DFT results

O in P3<sub>2</sub>21 | RS-DDH | computed band gap E<sub>g</sub>: 8.87 eV
beta-W, under uniaxial strain of +1% in the [110] direction | HSEsol+SOC | computed band gap E<sub>g</sub>: 0.00 eV [experiment: unstrained W (β, Pm-3n): band gap = 0 eV (a metal, no gap)]
ordered Ta<sub>0.5</sub>Nb<sub>0.5</sub>Mo<sub>4</sub> in Cmmm, +2% biaxial strain in (001), no Poisson relaxation | DFT-PBEsol | computed band gap E<sub>g</sub>: 0.00 eV
La4Au2Zn5Ag in Fmm2 | HSE03 | computed band gap E<sub>g</sub>: 0.00 eV
KRhF6 in R-3 | PBEsol+SOC | computed band gap E<sub>g</sub>: 0.00 eV
ordered ZnS<sub>0.6</sub>Se<sub>0.4</sub> in R3m | GW (G0W0 from PBEsol) | computed band gap E<sub>g</sub>: 2.55 eV
CdAl<sub>4</sub>P<sub>4</sub>Te in R3m | HSE12 | computed band gap E<sub>g</sub>: 1.09 eV
zinc-blende ZnS, -2% (111) biaxial strain | HSEsol | computed band gap E<sub>g</sub>: 3.27 eV [experiment: unstrained ZnS (zincblende, F-43m): band gap = 3.54 eV (300 K, direct)]
BaSr2MgTe4 in P2/m | MN15 | computed band gap E<sub>g</sub>: 3.29 eV
SrPb2O2I2 in C2/m, +1% biaxial strain in the (001) plane | r2SCAN+rVV10 | computed band gap E<sub>g</sub>: 2.76 eV
3R-NbS2 in R3m | HSEsol | computed band gap E<sub>g</sub>: 0.00 eV [experiment: NbS2 (P63/mmc): band gap = 0 eV (a metal, no gap)]
Li<sub>2</sub>TaNbO<sub>4</sub> in P-6m2, 1/1 SL | MN12-SX | computed band gap E<sub>g</sub>: 2.43 eV
TiRhPdAg in Pmmm | DFT (r2SCAN) | computed band gap E<sub>g</sub>: 0.00 eV
Ru<sub>2</sub>C in Pnnm | PBEsol+SOC | computed band gap E<sub>g</sub>: 0.00 eV
As<sub>2</sub>Se<sub>3</sub> in C2/m, under uniaxial strain of -1% in the [010] direction | PBE0 | computed band gap E<sub>g</sub>: 1.63 eV [experiment: unstrained As2Se3 (amorphous): optical gap = 1.7 eV (optical absorption edge)]
MoSi2-type Ti<sub>2</sub>Pd, +1.5% (110) biaxial strain | r2SCAN+rVV10 | computed band gap E<sub>g</sub>: 0.00 eV
BaMg<sub>2</sub>As<sub>2</sub>O<sub>8</sub> in R-3 | GW (G0W0 from HSE06) | computed band gap E<sub>g</sub>: 7.19 eV
Cd<sub>6</sub>STe<sub>5</sub> in C222 | hybrid DFT (HSE06) | computed band gap E<sub>g</sub>: 1.48 eV
YGaAlAs<sub>3</sub> in C222<sub>1</sub> | DFT (r2SCAN) | computed band gap E<sub>g</sub>: 1.32 eV
Sr<sub>4</sub>PbS<sub>5</sub> in I4/mmm | SOGGA11 | computed band gap E<sub>g</sub>: 1.33 eV
BaAl<sub>2</sub>ZrO<sub>6</sub> in P-3m1 | hybrid DFT (HSE06) | computed band gap E<sub>g</sub>: 3.72 eV
B20 NiSi in P213, -3% biaxial strain in the (001) plane | HSEsol | computed band gap E<sub>g</sub>: 0.00 eV [experiment: unstrained NiSi (Pnma): band gap = 0 eV (metallic, no gap)]
ordered In<sub>0.5</sub>Al<sub>0.5</sub>N in P3m1, +1% biaxial strain in (11-20), no Poisson relaxation | evGW0@r2SCAN | computed band gap E<sub>g</sub>: 1.99 eV [experiment: In0.5Al0.5N (alloy, wurtzite, P63mc): optical gap = 2.56 eV (film, sputtered on sapphire, degenerate n-type 10^20-10^21 cm-3, Burstein-Moss shifted)]
Hf<sub>2</sub>ZrCuN in P4/mmm, using the Hf<sub>2</sub>ZrAgN cell parameters | optB88-vdW | computed band gap E<sub>g</sub>: 0.00 eV